Calculated properties

| Crystal | Symmetry | Case | Functional | Remark | Highest zone-center phonon [cm⁻¹] | expt. |
|---|---|---|---|---|---|---|
| AgYLaCa | No. 99 | - | PET-OMat-S (machine-learned potential) | without LO-TO splitting | 136 | - |
| In2BAlSb4 | No. 6 | - | LDA | without LO-TO splitting | 481 | - |
| ZnRh2Pt | No. 65 | - | PET-MAD-S 1.6 (machine-learned potential) | without LO-TO splitting | 246 | - |
| YGe3 | Cmcm | -1% uniaxial strain along [010] | CHGNet 0.3.0 (machine-learned potential) | without LO-TO splitting | 187 | - |
| PtNiAs2 | No. 164 | - | HSEsol | without LO-TO splitting | 260 | - |
| Hg4CdMg2S7 | No. 160 | +1.5% biaxial (0001) strain at constant perpendicular cell length | HSE06 | without LO-TO splitting | 372 | - |
| In2Zn2CoPdTi2 | No. 115 | - | PET-OMat-S (machine-learned potential) | without LO-TO splitting | 258 | - |
| HfSnO4 | No. 47 | with the lattice vectors of SnGeO4 | HSE06 | without LO-TO splitting | 976 | - |
| MnGa2S4 | I-4 | -1.5% biaxial strain in the (001) plane | r2SCAN | without LO-TO splitting | 363 | - |
| α′-InAg3 | No. 221 | +1% uniaxial deformation along [111], cell otherwise fixed | BEEF-vdW | without LO-TO splitting | 131 | - |
| Zn4HgO5 | I4/m | - | r2SCAN | without LO-TO splitting | 565 | - |
| PtCa2O4 | No. 74 | - | PET-MAD-S 1.6 (machine-learned potential) | without LO-TO splitting | 628 | - |
| CuAl2-type In2Cu | I4/mcm | - | PBEsol | without LO-TO splitting | 172 | - |
| GaNiMg | No. 107 | - | HISS | without LO-TO splitting | 313 | - |
| Cd2MgSeTe2 | No. 8 | at p = 2 GPa | PBEsol | without LO-TO splitting | 299 | - |
| SnPb3Te4 | No. 65 | - | r2SCAN | without LO-TO splitting | 110 | Sn0.25Pb0.75Te (alloy, Fm-3m): highest zone-centre phonon 35.7 cm⁻¹ (film, 300 K, infrared reflectivity) |
| GaNiTi | No. 189 | -1% (10-10) biaxial strain | MACE-MPA-0 (machine-learned potential) | without LO-TO splitting | 248 | - |
| ScK2RbBr6 | No. 146 | - | r2SCAN | without LO-TO splitting | 230 | - |
| LiAuH2 | R-3m | -2% uniaxial strain along [11-20] | LDA | without LO-TO splitting | 2009 | - |
| TaS | P-6m2 | - | PET-OMAD-S (machine-learned potential) | without LO-TO splitting | 362 | - |
| Al2In3P4Sb | No. 160 | - | PET-MAD-S 1.6 (machine-learned potential) | without LO-TO splitting | 442 | - |
| Zn3CdSe4 | No. 160 | at p = 3 GPa | Stillinger-Weber (force field) | without LO-TO splitting | 343 | - |
| MgCN2 (magnesium cyanamide) | No. 166 | +2% (0001) biaxial strain | r2SCAN | without LO-TO splitting | 2121 | - |
| AuBaO2 | No. 194 | - | HSE06 | without LO-TO splitting | 705 | - |
| Rh5Ag2 | No. 139 | +3% uniaxial deformation along [001], cell otherwise fixed | PET-OMat-S (machine-learned potential) | without LO-TO splitting | 208 | - |
| B2PAs | No. 115 | +1.5% (100) biaxial strain | PET-OMat-S (machine-learned potential) | without LO-TO splitting | 730 | - |
| AlGaCdSSe3 | No. 1 | +2% biaxial (001) strain at constant perpendicular cell length | HSE12 | without LO-TO splitting | 408 | - |
| L12-ordered Ni3Au | - | with the lattice vectors of AuCu3 | HSE06 | without LO-TO splitting | 220 | - |
| RhIrNiW | No. 119 | - | PBEsol | without LO-TO splitting | 231 | - |
| Nb3Co2Ga3 | P-62m | - | r2SCAN | without LO-TO splitting | 240 | - |
| SnLiP | No. 186 | - | PET-OMat-S (machine-learned potential) | without LO-TO splitting | 274 | - |
| Ti5Si | No. 155 | - | PBEsol | without LO-TO splitting | 392 | - |